DFT results

When WMoN2 (Pmm2) is calculated with DFT-PBEsol, the cell volume per atom is 10.0 Å³/atom.
When Mg3SbAsP4 (P-43m, cubic) is calculated with DFT-PBE, the cell volume per atom is 24.5 Å³/atom.
When D019 YAl3 (P63/mmc) is calculated with SevenNet-l3i5 (machine-learned potential), the cell volume per atom is 19.8 Å³/atom.
We ran DFT-r2SCAN on SnGe2CSi8 (Cm, monoclinic) and found that its cell volume per atom is 19.6 Å³/atom.
When VNb2N3 (P-62m, hexagonal) is calculated with PET-MAD-S 1.6 (machine-learned potential), the cell volume per atom is 10.2 Å³/atom.
We ran PET-OMAD-S (machine-learned potential) on C54-titanium disilicide and found that its cell volume per atom is 13.8 Å³/atom. When TiSi2 (Fddd) is measured, the volume is 14.14 Å³/atom (diffraction).
When zinc iodide (ZnI2) (P42/nmc, tetragonal) is calculated with SevenNet-0+D3(BJ) (machine-learned potential), the cell volume per atom is 35.5 Å³/atom.
When Ru2CoNiSi8 (C2/m, monoclinic) is calculated with DFT-PBEsol, the cell volume per atom is 13.8 Å³/atom.
When TiW (Cmmm, orthorhombic) is calculated with DFT-PBE, the cell volume per atom is 16.2 Å³/atom.
We ran PET-MAD-S 1.6 (machine-learned potential) on Al2In3P3Sb2 (Cm) and found that its cell volume per atom is 26.8 Å³/atom.
We ran PET-OMAD-S (machine-learned potential) on AlGaO3 (R3c) and found that its cell volume per atom is 9.1 Å³/atom.
When NaLi2Ga3S3Se3 (P31m, trigonal) is calculated with MACE-MPA-0 (machine-learned potential), the cell volume per atom is 19.0 Å³/atom.
We ran DFT-PBEsol on TlIn3S4 (I-42m) and found that its cell volume per atom is 24.4 Å³/atom.
We ran DFT (LDA) on TiMo2S4 (C2/m, monoclinic) and found that its cell volume per atom is 15.5 Å³/atom.
When Al5GaP2As3Sb (Cm, monoclinic) is calculated with PET-MAD-S 1.6 (machine-learned potential), the cell volume per atom is 23.1 Å³/atom.
We ran DFT-PBE on titanium dioxide(B) (C2/m, monoclinic) and found that its cell volume per atom is 12.2 Å³/atom. In experiments on TiO2 (P42/mnm), the volume is 10.40 Å³/atom (diffraction).
When Hf3TaC4 (P4/mmm) is calculated with DFT-PBEsol, the cell volume per atom is 11.9 Å³/atom.
When PbSnI6 (R3, rhombohedral) is calculated with rev-vdW-DF2, the cell volume per atom is 41.8 Å³/atom.
We ran SevenNet-0 (machine-learned potential) on MgCd4HgSeS5 (Cm, monoclinic) and found that its cell volume per atom is 26.5 Å³/atom.
When alpha-quartz GeO2 (P3121) is calculated with rigid-ion Morse (force field), the cell volume per atom is 16.6 Å³/atom. Experiment gives GeO2 (P3121) a volume of 13.54 Å³/atom (298 K, diffraction).
We ran SevenNet-l3i5 (machine-learned potential) on InGa2As3 (P3m1, trigonal) and found that its cell volume per atom is 25.7 Å³/atom.
When InGaNSb (P3m1, trigonal) is calculated with DFT-PBEsol, the cell volume per atom is 21.4 Å³/atom.
When MnP-type chromium phosphide is calculated with PET-OMAD-S (machine-learned potential), the cell volume per atom is 11.7 Å³/atom. In the lab, it shows a volume of 12.47 Å³/atom (diffraction).
We ran DFT-PBEsol on In2GaAlSb4 (I-42m) and found that its cell volume per atom is 31.6 Å³/atom.